Calculated properties

According to WC, tetragonal LaAgV2O6 (P4/mmm) (pressurized to 8 GPa) has a net magnetic moment μ of 0.12 Bohr magnetons per atom.

According to PBEsol, trigonal Hg2Sb2Te5 (P3m1) (P3m1 chemical order, 29% hetero-pairs) has a formation energy of -0.07 eV per atom.

At the PBE level, monoclinic AlNbO4 (C2/m) (-4.5% biaxial strain in the (001) plane, other dimensions held) shows a softest optical mode frequency at q = 0 (negative if unstable) of 133.1 cm-1.

At the r2SCAN+D3(BJ) level, orthorhombic AlB7P8 (Pmm2) shows a directionally averaged hole effective mass (harmonic mean) of 0.439 m_e.

According to LDA, half-Heusler TiCoSb (-2.4% strain applied along the [110] axis) has an average volume per atom of 16.0 Å³ per atom.

At the r2SCAN+rVV10 level, monoclinic Sn3GeSe4 (Pm) (-0.5% (001) biaxial strain) shows an average volume per atom of 26.1 Å³ per atom.

At the rigid-ion Morse (force field) level, trigonal CaSc2Si2O8 (P-3c1) (-2.4% biaxial strain in (0001), no Poisson relaxation) shows an E(ε) − E(0) of 13.46 meV atom⁻¹ and a mean biaxial stress (tension positive) of -6.542 GPa.

According to PBEsol, PdAu2Cu (P3m1) (at 8 GPa) has an average volume per atom of 14.6 Å³ per atom.

According to PBE, Tm6Mn6As17 (I-43m) has a cell length a of 10.56 angstrom.

At the MS2 level, PbGe (F-43m) (on the lattice of PbSn) shows a bulk modulus B_0 of 17 GPa.

At the PBE level, monoclinic Pb3Ti2SnO9 (Cm) (-3% strain applied along the [001] axis) shows a longest Ti–neighbour distance in the first coordination sphere of 1.747 angstrom and an average lateral strain of 0.307 %.

According to PET-OMat-S (machine-learned potential), zinc blende AlN (remark: without LO-TO splitting) has a highest Γ-point phonon frequency of 635 cm-1. Experiment gives AlN (F-43m) a highest zone-centre phonon of 646 cm⁻¹ (film, infrared spectroscopic ellipsometry).

According to r²SCAN, tetragonal Ba2ZnN2 (I4/mmm) has an effective mass of electrons of 0.77 m_e.

At the PBE level, a nanosheet of MgCdCl4 shows a mean nearest-neighbor separation of 2.561 angstrom, a z_max − z_min of the atomic positions of 2.855 angstrom, a cell length a of 3.777 angstrom, a unit-cell edge length b of 6.589 angstrom and a mean distance between the cadmium site and the 6 closest atoms of 2.661 angstrom.

According to MACE-MPA-0 (machine-learned potential), Heusler Co2MnGa (Fm-3m) (at 12 GPa) has an average volume per atom of 11.1 Å³ per atom.

According to CHGNet 0.3.0 (machine-learned potential), rhombohedral Sb (R-3m) (remark: doubtful: it relaxed to a cell whose proportions differ from the given one's by over 8%) has an average volume per atom of 30.7 Å³ per atom. Measurements on Sb (R-3m) find a volume of 30.20 Å³/atom (diffraction).

According to PBE, tetragonal BaNiS2 (P4/nmm) (-1% strain applied along the [001] axis) has a cell length a of 4.428 angstrom, a length of lattice vector c of 8.894 angstrom, a volumetric mass density of 4.954 g/cm³, a mean nearest-neighbor separation of 2.521 angstrom, a minimum first-shell coordination distance d_min of Ni of 2.297 angstrom and a longest Ni–neighbour distance in the first coordination sphere of 2.339 angstrom. As measured, unstrained BaNiS2 (tetragonal layered, edge-sharing NiS5 pyramids, P4/nmm) has a = 4.44, c = 8.897 Å (single crystal, single-crystal x-ray diffraction). As measured, unstrained BaNiS2 (tetragonal, P4/nmm) has a density of 4.93 g/cm³ (single crystal, from cell volume, X-ray).

According to HSE06@PBE, orthorhombic NaLiTe (Pnma) has a calculated band gap E_g of 3.21 eV.

According to HSE06, trigonal MnI2 (P-3m1) (pressurized to 4 GPa) (remark: not the ground state) has a net magnetic moment μ of 1.67 Bohr magnetons per atom.

At the PET-MAD-S 1.6 (machine-learned potential) level, cubic YSn3 (Pm-3m) (remark: without LO-TO splitting) shows a highest Γ-point phonon frequency of 142 cm-1.

According to PBEsol, Al5InP4As2 (Cm) has an average volume per atom of 22.0 Å³ per atom.

At the PET-OMat-S (machine-learned potential) level, orthorhombic Ti3HfCN3 (Amm2) shows a bulk modulus B_0 of 252 GPa.

According to PBE, vacancy-ordered double perovskite Rb2SnBr6 has a Poisson's ratio ν_H in the Hill approximation of 0.279, a polycrystalline longitudinal elastic wave velocity v_l of 2.077 km s⁻¹, a transverse wave speed c_T in a polycrystalline solid of 1.150 km s⁻¹ and a Debye temperature from elastic constants of 114.2 K.

According to PBEsol, cubic CoTi (Pm-3m) (using the CoFe cell parameters) has a maximum spin magnetic moment on a single atom of 0.000 μB.